Simulation summary

Task: estimate the PBEsol result for C14 Fe2Sc (No. 194) (+1% biaxial strain parallel to (0001)).
Answer: volume 13.6 Å3/atom
In experiments on unstrained Fe2Sc (Fd-3m), the volume is 14.53 Å³/atom (diffraction).